Simulation summary

Task: estimate the r²SCAN result for the Sc-Pt-Ga compound ScPt2Ga4 (R-3m).
Answer: formation energy -0.80 eV per atom

Q: What does r²SCAN give for ordered In0.375Ga0.625As (R3m)?
A: The calculated minimum vertical band gap is 0.218 eV.

Q: What does GGA-PBEsol give for MgZnTe2 (Pmc21) (+2.4% biaxial strain in the (100) plane)?
A: The softest optical mode frequency at q = 0 (negative if unstable) is 38.00 cm⁻¹, the direction-averaged optical dielectric constant is 7.098 and the mean long-wavelength refractive index is 2.664.

Q: What does PBEsol+DMFT give for the Y-Pd-Ag compound Y2PdAg (P4/mmm) ((110) biaxial strain, ε = -1%)?
A: The max. long-lived d moment (PM state) is 0.000 μ_B, the largest equal-time local magnetic moment of any d shell is 0.748 μ_B and the effective mass enhancement is 1.004.

Q: What does r²SCAN give for Cs2PbBrCl2I (Imm2)?
A: The mean nearest-neighbour distance of Cl is 2.816 Å.

Q: What does GGA-PBEsol give for AlGaB2P4 (Amm2)?
A: The calculated energy band gap is 0.60 eV.

Task: estimate the HSE result for calcium cobalt carbide (Ca3CoC4) (C2/m) ((100) biaxial strain, ε = -0.5%).
Answer: average volume per atom 15.3 Å^3/atom

Task: estimate the r²SCAN result for Zn3Mg3S2Se2Te2 (P1).
Answer: total (electronic + ionic) dielectric constant 8.5

Task: estimate the GGA-PBEsol result for Lu2Ac2Te5S (Cm).
Answer: formation energy -1.54 eV per atom

Task: estimate the GGA-PBEsol result for the Co-In compound CoIn4 (Pm-3m).
Answer: average DOS within approximately ±0.2 eV of the Fermi level 0.451 states/eV per atom, Voigt–Reuss–Hill shear modulus 23.31 GPa, E_Hill 62.41 GPa, C11 152.2 GPa, C12 20.74 GPa and C44 9.59 GPa

Task: estimate the r²SCAN result for ordered Al0.5In0.5O (I4mm) (uniaxial ε_[110] = +2%, ε_⊥ = 0).
Answer: average distance from each atom to its closest neighbor 1.994 Å, shortest Al–neighbor distance in the first coordination shell 1.914 Å and longest Al–X distance (X = first-shell neighbor) 1.914 Å

Q: What does HSE give for barium gallium selenide (BaGa2Se4) (I4/m)?
A: The calculated minimum vertical band gap is 3.470 eV.

Q: What does r2SCAN+SOC give for SnThRbCsS4 (P2/m)?
A: The m_h* (harmonic average over directions) is 0.588 m_0.

Q: What does GGA-PBEsol give for AgLaSrSeTe2 (Cmcm)?
A: The m_h* (harmonic average over directions) is 0.496 m_0, the Voigt–Reuss–Hill shear modulus is 23.13 GPa, the E_Hill is 59.03 GPa, the Hill-averaged Poisson ratio is 0.276 and the polycrystalline P-wave velocity is 3.442 km s⁻¹.

Q: What does PET-OMat-S (machine-learned potential) give for barium gold phosphide (BaAuP) (I41md)?
A: The softest optical mode frequency at q = 0 (negative if unstable) is 44.70 cm⁻¹.

Task: estimate the HSE06+BSE result for YLuPBiO8 (I-4m2) (remark: doubtful).
Answer: E_b^exc of the direct-exciton ground state 0.724 eV and excitation energy of the lowest-lying bright excitonic state 2.329 eV

Task: estimate the GGA-PBEsol result for Ga3AlSbP3 (Pm) (on the lattice of Ga3AlSbAs3) (remark: without LO-TO splitting).
Answer: highest phonon wavenumber at q = 0 (without LO–TO splitting) 352 cm⁻¹

Task: estimate the r²SCAN result for calcium silver gold arsenide (Ca4Ag3AuAs4) (Imm2) (with the lattice vectors of Ca4Ag3AuP4).
Answer: softest optical mode frequency at q = 0 (negative if unstable) -41.86 cm⁻¹

Task: estimate the optB88-vdW+U+SOC result for MnK2Cl5Br (I4mm).
Answer: calculated energy band gap 0.26 eV

Q: What does rVV10 give for As5P3 (P3m1) (uniaxial ε_[11-20] = +3%, ε_⊥ = 0)?
A: The average DOS within approximately ±0.2 eV of the Fermi level is 0.147 states/eV per atom, the energy difference ΔE with respect to the unstrained lattice is 7.267 meV/atom and the uniaxial tensile stress (negative in compression) is 2.993 GPa.

Q: What does r2SCAN+SOC give for the Ca-Pd-Sn compound CaPd2Sn (P4/mmm)?
A: The average volume per atom is 19.1 Å^3/atom.

Q: What does optPBE-vdW give for lanthanum gold arsenide (LaAuAs) (P63/mmc)?
A: The average DOS within approximately ±0.2 eV of the Fermi level is 0.969 states/eV per atom.

Task: estimate the SevenNet-l3i5 (machine-learned potential) result for barium molybdenum oxide (Ba3MoO6) (C2/m).
Answer: Voigt–Reuss–Hill shear modulus 22.91 GPa, E_Hill 63.15 GPa, Hill-averaged Poisson ratio 0.379, polycrystalline P-wave velocity 4.546 km s⁻¹, speed of sound (shear waves, polycrystal) 2.010 km s⁻¹ and θ_D from the mean sound velocity 259.2 K

Task: estimate the vdW-DF-cx result for gallium bromide (GaBr2) (C2/m).
Answer: formation energy -1.04 eV per atom

Q: What does r²SCAN give for ordered Mg0.5Zn0.5O (P-4m2) ((001) biaxial strain, ε = -4.5%)?
A: The cell parameter a is 3.085 Å, the c lattice constant is 9.634 Å, the mass density is 4.408 g/cm3, the average distance from each atom to its closest neighbor is 1.951 Å, the shortest Zn–neighbor distance in the first coordination shell is 1.963 Å and the longest Zn–X distance (X = first-shell neighbor) is 1.968 Å.

Q: What does r²SCAN give for In3LiAs2Te2 (P-4m2)?
A: The softest optical mode frequency at q = 0 (negative if unstable) is 38.47 cm⁻¹.

Q: What does HSE give for ordered BaSn0.5Ge0.5 (Amm2) ((001) plane strained biaxially by +2.25%, remaining dimensions unchanged)?
A: The calculated energy band gap is 0.00 eV.

Q: What does B1WC give for ordered Mg0.6Zn0.4Te (I-4m2)?
A: The calculated energy band gap is 2.50 eV.

Task: estimate the r²SCAN result for zinc-blende InSb (F-43m) ((001) biaxial strain, ε = +2%).
Answer: average volume per atom 35.9 Å^3/atom
As measured, unstrained InSb (F-43m) has a volume of 33.98 Å³/atom (diffraction).

Q: What does mBEEF give for SrMgPdGe2 (I-4m2) (+3% shear strain between [100] and [001])?
A: The average DOS within approximately ±0.2 eV of the Fermi level is 0.332 states/eV per atom, the energy difference ΔE with respect to the unstrained lattice is 1.916 meV/atom and the τ is 1.387 GPa.

Q: What does GGA-PBEsol give for ZnCdAl2As2O2 (P21)?
A: The average volume per atom is 17.4 Å^3/atom.

Task: estimate the r²SCAN result for Ga2In5N5As2 (R3m) (at a pressure of 3 GPa).
Answer: softest optical mode frequency at q = 0 (negative if unstable) 21.29 cm⁻¹